B1 LiBr by DFT-PBE => calculated energy band gap 4.91 eV; vs expt.: band gap 7.6 eV
cubic HfPtSi [#216], +1.2% biaxial strain in the (001) plane by DFT-PBEsol => hole effective mass mh* harmonically averaged over directions 0.411 m_0, G_VRH 69.19 GPa, isotropic Young's modulus in the Voigt–Reuss–Hill (VRH) scheme 182.3 GPa, ΔE vs. the undeformed cell 3.599 meV per atom, ⟨σ∥⟩ (tension positive) 2.657 GPa
rhombohedral LaOF by GW (G0W0@PBE) => calculated min. direct gap 6.962 eV
B2NP [P3m1] by DFT-r2SCAN => hole effective mass mh* harmonically averaged over directions 0.303 m_0
tetragonal WGeSi [#107] by DFT-r2SCAN => formation enthalpy -0.06 eV/atom
c-BAs, +0.8% biaxial strain in the (111) plane by DFT-PBEsol => lattice constant a 4.791 Å, density ρ 5.178 g/cm3, mean nearest-neighbour (NN) spacing 2.066 Å, min. As–1NN distance 2.066 Å, longest center-to-vertex distance in the As coordination polyhedron 2.077 Å, ε⊥ (normal to the (111) plane) -0.186 %; vs expt.: unstrained BAs (F-43m): a = 4.78 Å (powder X-ray diffraction), density 5.22 g/cm³
PtRhCu2 [I-4m2], on the lattice of PtAgCu2 by revPBE => electronic density of states near the Fermi level (within about 0.2 eV) 1.157 states/eV per atom, Fermi velocity averaged over the Fermi surface 1.987 10⁵ m/s, DOS spin polarization near EF -20.73 %, maximum atom-resolved spin moment 0.502 μ_B
hexagonal IrPt [#187] by DFT-PBEsol (remark: doubtful) => ρ(300 K) 18.2 μΩ·cm
rhombohedral Li8SnO6 [#148] by DFT-PBEsol => lowest q = 0 optical phonon frequency ν_opt (minus sign if imaginary) 194.1 cm⁻¹, Tr(κL)/3 at room temperature 4.999 W/mK, κL (⊥ c, 300 K) 4.740 W/mK, lattice thermal conductivity κL along c at room temperature 5.516 W/mK, Tr(κL)/3 at room temperature with zero isotopic mass variance 5.031 W/mK
trigonal TaVC [#156] by DFT-r2SCAN => electronic density of states near the Fermi level (within about 0.2 eV) 0.319 states/eV per atom, Fermi velocity averaged over the Fermi surface 2.958 10⁵ m/s, direction-averaged ωp 2.969 eV, in-plane Drude plasma frequency 2.870 eV, intraband plasma energy for polarisation parallel to the c axis 3.156 eV, orientation-averaged ρλ product 23.02 10⁻¹⁶ Ω m²
cubic K3NaI4 [#221] by DFT-PBEsol => incompressibility 13 GPa
wurtzite MgSe [P63mc] by DFT-PBEsol => atomic volume 26.1 Å³ per atom
wurtzite ZnS [P63mc], -1% biaxial strain in the (11-20) plane by DFT-PBEsol => calculated min. direct gap 2.199 eV; vs expt.: unstrained ZnS (2H, P63mc): band gap 3.91 eV (2 K, gap at Gamma)
zinc blende SiC by DFT-PBE => atomic volume 10.6 Å³ per atom; vs expt.: volume 10.35 Å³/atom (diffraction)
hexagonal LaAuGe [#186], at 1.5 GPa by DFT-r2SCAN => atomic volume 23.5 Å³ per atom; vs expt.: LaAuGe (P63mc) at ambient pressure: volume 23.45 Å³/atom (diffraction)
Au [Fm-3m] by DFT-PBEsol => lattice constant a 4.080 Å, density ρ 19.27 g/cm3, mean nearest-neighbour (NN) spacing 2.885 Å, min. Au–1NN distance 2.885 Å, longest center-to-vertex distance in the Au coordination polyhedron 2.885 Å; vs expt.: a = 4.07 Å (fcc, 298 K), density 19.29 g/cm³ (fcc, 273 K)
rhombohedral InGaPAs [#160] by DFT-PBEsol => atomic volume 24.0 Å³ per atom
hexagonal CdS [#186] by PET-OMat-S+D3(BJ) (machine-learned potential) => atomic volume 25.2 Å³ per atom; vs expt.: CdS (F-43m): volume 24.81 Å³/atom (diffraction)
hcp Zr, at 4 GPa by optB86b-vdW => electronic density of states near the Fermi level (within about 0.2 eV) 1.009 states/eV per atom, Fermi velocity averaged over the Fermi surface 3.437 10⁵ m/s
AlB2-type TiB2 [#191] by DFT-PBEsol => lattice constant a 3.018 Å, unit-cell parameter c 3.187 Å, density ρ 4.588 g/cm3, mean nearest-neighbour (NN) spacing 1.949 Å, average nearest-neighbor distance around Ti (CN = 12) 2.361 Å; vs expt.: a = 3.025, c = 3.226 Å (X-ray powder diffraction), density 4520 kg/m³ (hexagonal)
trigonal AuCuSn2 [#164] by DFT-PBE => formation enthalpy -0.12 eV/atom
CdCl2 [R-3m], +2.4% uniaxial strain along [11-20], other dimensions held by HSE06@PBE => calculated min. direct gap 4.805 eV; vs expt.: unstrained CdCl2 (R-3m): band gap 6.4 eV (single crystal, near-normal-incidence reflectance)
Ta2Nb3 [R-3m] by DFT-r2SCAN => basal-plane ρλ 5.606 10⁻¹⁶ Ω m², ρ0 × λ (∥ c) 6.067 10⁻¹⁶ Ω m², Poisson's ratio from the Hill-averaged bulk and shear moduli 0.374, polycrystalline P-wave velocity 4.647 km s⁻¹, isotropic aggregate VS 2.085 km s⁻¹, θD^el 267.1 K; vs expt.: Nb0.6Ta0.4 (alloy, Im-3m): Debye temperature 260 K
δ-TiH2 [Fm-3m] by MACE-MPA-0 (machine-learned potential) (remark: without LO-TO splitting) => top zone-centre optical mode 1270 cm⁻¹